Simulation summary

A free-standing 2D crystal of WS₂ (tungsten sulfide) (two layers, turned 180°, S over a hollow) was studied in DFT (LDA), where its binding energy of the two layers equals 0.149 J/m².
ordered ZrTa₀.₅Nb₀.₅CN in Pc (2 + 2 superlattice) was studied in DFT (PBEsol), where its mean distance from Nb to its 6 nearest neighbours equals 2.234 Å and its mean distance from Ta to its 6 nearest neighbours equals 2.213 Å.
Within SCAN, ordered Hf₀.₅Ti₀.₅C in P-6m2 (remark: doubtful: it includes the strain energy of another functional's geometry) is found to have a formation energy of -0.86 eV/atom.
CoGe₂NiSi₂ in P4mm (1 + 1 superlattice) was studied in PET-OMat-S (machine-learned potential), where its volume equals 14.1 Å³/atom.
ordered ZnSe₀.₅Te₀.₂₅S₀.₂₅ in Pm (1 + 1 superlattice) was studied in DFT (PBEsol), where its formation energy equals -0.61 eV/atom.
Within HSEsol, a free-standing 2D crystal of Bi₂SeTe₂ (two layers, parallel, Te over Bi) is found to have a theoretical band gap of 0.95 eV.
NiPd intermetallic in P-6m2 (1 + 1 superlattice) was studied in DFT (PBE), where its formation energy equals 0.09 eV/atom.
A free-standing 2D crystal of InS (indium sulfide) was studied in hybrid DFT (HSE06), where its ionization energy equals 6.94 eV.
Within MACE-MPA-0+D3(BJ) (machine-learned potential), 2H-Se₂W is found to have a volume of 20.6 Å³/atom. As measured, it has a volume of 20.15 Å³/atom (diffraction).
Within DFT (LDA), a free-standing 2D crystal of ZrS₂ (zirconium sulfide) (two layers, parallel, S over a deeper S) is found to have an electron affinity of 5.67 eV.
Within DFT (PBEsol), FeSSe in Pmn2₁ (remark: doubtful) is found to have a formation energy of -0.57 eV/atom.
Si was studied in SevenNet-0 (machine-learned potential), where its volume equals 20.4 Å³/atom. When Si (Fd-3m) is measured, the volume is 20.02 Å³/atom (diffraction).
A sheet of GeBiSbSe4 (two layers, turned 180°, Se over Se) was studied in rev-vdW-DF2, where its binding energy of the two layers equals 0.191 J/m².
Within DFT (PBE), LaYAl₂O₆ (lanthanum yttrium aluminum oxide) in R32 (1 + 1 superlattice) is found to have a formation energy of -3.24 eV/atom.
Within GLLB-SC, PtAs₂ (platinum arsenide) in C2/c (remark: doubtful: the k-points may have missed a band edge, or a crossing of bands) is found to have a mean electron effective mass of 0.27 m_e.
A free-standing 2D crystal of SnS₂ (tin sulfide) was studied in DFT (LDA), where its formation energy equals -0.49 eV/atom.
NbWS2Te2 in R3m (1 + 1 superlattice) was studied in PBE+D3(BJ) (remark: doubtful), where its density of states within about 0.4 eV of the Fermi level equals 0.449 states/eV per atom.
Ge2SiCAs4O2 in P1 (2 + 2 superlattice) was studied in DFT (PBEsol), where its volume equals 18.4 Å³/atom.
Within MACE-MPA-0 (machine-learned potential), Ni2BC in Pbcm (2 + 2 superlattice) is found to have a volume of 8.2 Å³/atom.
Within DFT (r2SCAN), CdHg2Zn3Se6 in Cm is found to have a mean distance from Se to its 4 nearest neighbours of 2.567 Å.
Within PET-OMat-S (machine-learned potential), ordered Mg₀.₅Cd₀.₅Te in P-4m2 is found to have a formation energy of -0.67 eV/atom.
ordered PbHf₀.₅Ti₀.₅N₂ in Pmc2₁ (2 + 2 superlattice) was studied in DFT (r2SCAN), where its formation energy equals -0.80 eV/atom.
Within MACE-MPA-0 (machine-learned potential), ordered NiS₀.₅Se₀.₅ in P-6m2 is found to have a volume of 14.5 Å³/atom.
W2TiRuIr4 in Pmm2 (1 + 1 superlattice) was studied in DFT (PBE), where its density of states within about 0.4 eV of the Fermi level equals 0.689 states/eV per atom.